Calculated properties

## Mo₅Sc (Cmmm)
MVS results
density of states within about 0.2 eV of the Fermi level: 0.541 states/eV per atom

## CuInZn (F4̄3m), lattice fixed to that of PtZnIn
SG4 results
lowest optical phonon at the zone centre (negative if imaginary): 105.4 cm⁻¹

## AlIn₂PSb₂ (Cm), 2 GPa
DFT-r2SCAN results
remark: without LO-TO splitting
top optical phonon: 425 cm-1

## Zr2PdBi3 (P-4m2)
optB88-vdW results
calculated band gap: 0.00 eV

## CuGa₂Ir₂MnTi₂ (P4̄m2)
MACE-MPA-0 (machine-learned potential) results
remark: without LO-TO splitting
top optical phonon: 250 cm-1

## Na2SrPbI6 (R3)
DFT-HSE06 results
remark: doubtful: it includes the strain energy of another functional's geometry
energy of formation: -1.41 eV/atom

## Ti3Al5 (Fmm2)
DFT-HSE06 results
volume: 16.3 Å³/atom

## Ba₄Cd (I4/m)
DFT-r2SCAN results
density of states within about 0.2 eV of the Fermi level: 1.166 states/eV per atom

## Cs₂Pt₃Te₄ (Fmmm)
DFT-HSE06 results
calculated band gap: 1.69 eV

## Sr2Ir3Au (R-3m)
SG4 results
energy of formation: -0.22 eV/atom

## Hf₂RhTi (P4/mmm), lattice fixed to that of Hf₂ZrRh
r2SCAN-L results
density of states within about 0.2 eV of the Fermi level: 1.242 states/eV per atom

## AuLu₃O₆ (P1̄)
WC results
mean electron mass: 1.51 m_e

## MoSi2-type AlAu₂
r2SCAN+D3(BJ)-ATM results
calculated band gap: 0.00 eV
lab value: AlAu2 (phase not stated): band gap 0 eV (metallic, no gap)

## Al₂C₂Hf₃Ta (P3m1)
r2SCAN+SOC results
calculated band gap: 0.00 eV

## LaPdSi (I41md), +1.5% uniaxial strain along [110]
DFT-PBEsol results
volume: 21.8 Å³/atom

## triclinic bismuth orthotantalate
r2SCAN+D3(BJ)-ATM results
mean electronic relative permittivity: 5.578
long-wavelength refractive index (mean over directions): 2.362

## Al₂GaN₃ (P4/nmm), 20 GPa
DFT-HSE06 results
calculated band gap: 4.38 eV
lab value: Al2GaN3 (alloy, P63mc): band gap 4.87 eV (film, optical transmittance and reflectance)

## ZnGa2S2Te2 (C2)
DFT-PBEsol results
mean electron mass: 0.23 m_e

## PRuSe (P2₁/c), (001) biaxial strain, ε = +0.75%
DFT-r2SCAN results
longest distance from P to its first shell of neighbours: 2.410 Å
strain normal to the (001) plane: -0.312 %

## W5Mo (P-3m1), on the lattice of Ta5Mo
r2SCAN+SOC results
density of states within about 0.2 eV of the Fermi level: 0.452 states/eV per atom

## CoIn₂Pd₂ (P3m1)
DFT-PBEsol results
energy of formation: -0.13 eV/atom

## Cl₄HgPbTl₂ (C2/m), (100) biaxial strain, ε = -3%
QSGW results
calculated smallest direct gap: 4.293 eV

## Ge3P4 (P-43m)
DFT (LDA) results
volume: 19.2 Å³/atom

## NbRuZn₂ (P4/mmm)
DFT-r2SCAN results
volume: 14.8 Å³/atom